Simulation summary

hexagonal SnInSr in No. 186 (on the lattice of SrHgSn) was studied in DFT-HSE06 (remark: without LO-TO splitting), where its top zone-centre optical mode equals 153 1/cm.

Within PET-OMat-S (machine-learned potential), CoSnPb in Ima2 is found to have a VRH shear modulus G of 36.78 GPa, an E$_{VRH}$ of 94.66 GPa, a maximum zone-centre vibrational frequency of the computational cell of 174.8 1/cm, a VRH Poisson's ratio of 0.287, a longitudinal wave speed c$_{L}$ in a polycrystal of 3.397 km s⁻¹ and a polycrystalline shear wave velocity of 1.857 km s⁻¹.

Within DFT-r2SCAN, rhombohedral Pb$_{3}$SnO$_{6}$ in No. 146 is found to have a formation energy from the elements of -1.08 eV/atom.

Within DFT-PBEsol, Sc4CuAg3 in Im-3m is found to have an electronic DOS in a window of about ±0.4 eV centered on the Fermi energy of 0.982 states/eV per atom, a VRH shear modulus G of 33.32 GPa, an E$_{VRH}$ of 89.29 GPa, a maximum zone-centre vibrational frequency of the computational cell of 226.7 1/cm, an energy of mixing ΔE$_{mix}$ (reference states: ScAg and ScCu, both in space group Pm-3m) of 17.58 meV atom⁻¹ and a VRH Poisson's ratio of 0.340.

monoclinic Lu$_{2}$C$_{3}$N$_{6}$ in No. 12 (on the lattice of Y2C3N6) was studied in AM05, where its theoretical band gap equals 2.49 eV.

Ti6TeSe3 in Amm2 was studied in rVV10, where its lowest zone-centre optic mode frequency (negative when imaginary) equals 73.13 1/cm.

When ScVO4 (I41/a) is measured, the highest zone-centre phonon is 826.1 cm⁻¹ (powder, Raman). Within DFT-PBEsol, scheelite-type ScVO4 in I41/a (remark: without LO-TO splitting) is found to have a top zone-centre optical mode of 820 1/cm.

Within PET-OMAD-S (machine-learned potential), rhombohedral In$_{5}$AlN$_{6}$ in No. 146 is found to have a V/N of 14.5 Å³/atom.

Within WC, Mg4HgO5 in I4/m (remark: doubtful: it includes the strain energy of another functional's geometry) is found to have a formation energy from the elements of -2.29 eV/atom.

Within DFT-PBEsol, wurtzite boron monophosphide in No. 186 (-3.6% uniaxial strain along [0001]) is found to have a strain energy E$_{s}$ of 23.06 meV atom⁻¹ and a uniaxial stress σ (positive in tension) of -18.29 GPa.

Within DFT-PBEsol, tetragonal InMoO$_{4}$ in No. 109 is found to have a formation energy from the elements of -1.76 eV/atom.

tetragonal LaCaBa$_{10}$ in No. 139 was studied in DFT-r2SCAN, where its unit cell dimension a equals 6.891 Å, its cell parameter along the c axis equals 30.23 Å, its ρ equals 3.591 g/cm3, its nearest-neighbor distance averaged over all atoms equals 4.225 Å, its shortest La–neighbor distance in the first coordination shell equals 4.106 Å and its d$_{max}$ from La to its first coordination shell equals 4.106 Å.